{"formula": "zirconium dioxide", "sg": "R-3m", "xc": "r2SCAN+D3(BJ)", "cell volume per atom [Å^3/atom]": 12.6, "expt.": "ZrO2 (P21/c): volume = 11.72 Å³/atom (diffraction)"}
{"formula": "GaV3C2", "sg": "P6_3/mmc", "xc": "PBEsol", "cell volume per atom [Å^3/atom]": 10.6}
{"formula": "hexagonal mercury(II) oxide", "xc": "PET-OMat-S+D3(BJ) (machine-learned potential)", "cell volume per atom [Å^3/atom]": 16.8, "expt.": "HgO (Imm2): volume = 16.13 Å³/atom (diffraction)"}
{"formula": "B2 RuHf", "xc": "PET-MAD-S 1.6 (machine-learned potential)", "cell volume per atom [Å^3/atom]": 17.0, "expt.": "volume = 16.90 Å³/atom (diffraction)"}
{"formula": "Zr4GaSi", "sg": "I422", "case": "at 1.5 GPa", "xc": "PBEsol", "cell volume per atom [Å^3/atom]": 19.0}
{"formula": "V2PdCu", "sg": "P4/mmm", "xc": "PBEsol", "cell volume per atom [Å^3/atom]": 12.9}
{"formula": "Pd3Ni3Co2", "sg": "P2/m", "case": "+1% strain applied along the [010] axis", "xc": "PBEsol", "cell volume per atom [Å^3/atom]": 12.1}
{"formula": "germanium carbide", "sg": "P3m1", "xc": "r2SCAN", "cell volume per atom [Å^3/atom]": 11.9}
{"formula": "TlCr", "sg": "Fd-3m", "xc": "HISS", "cell volume per atom [Å^3/atom]": 22.5}
{"formula": "RuCo3Ni2Si4", "sg": "P2/m", "xc": "GFN1-xTB (tight binding)", "cell volume per atom [Å^3/atom]": 12.8}
{"formula": "ZnCd5MgTe7", "sg": "R3m", "case": "+1% strain applied along the [11-20] axis", "xc": "r2SCAN", "cell volume per atom [Å^3/atom]": 34.2}
{"formula": "GaAu4Ca2Ge3", "sg": "P-4m2", "case": "at 2 GPa", "xc": "PBEsol", "cell volume per atom [Å^3/atom]": 19.6}
{"formula": "TiV3W8", "sg": "P-4m2", "xc": "r2SCAN", "cell volume per atom [Å^3/atom]": 16.8}
{"formula": "Mo2W3N5", "sg": "Cm", "case": "-1% (001) biaxial strain", "xc": "PBEsol", "cell volume per atom [Å^3/atom]": 9.9}
{"formula": "AlHg2CuTe4", "sg": "Pmn2_1", "xc": "LDA", "cell volume per atom [Å^3/atom]": 29.7}
{"formula": "Pt2ZrS4Te2", "sg": "C2/m", "xc": "r2SCAN+D3(BJ)", "cell volume per atom [Å^3/atom]": 23.0}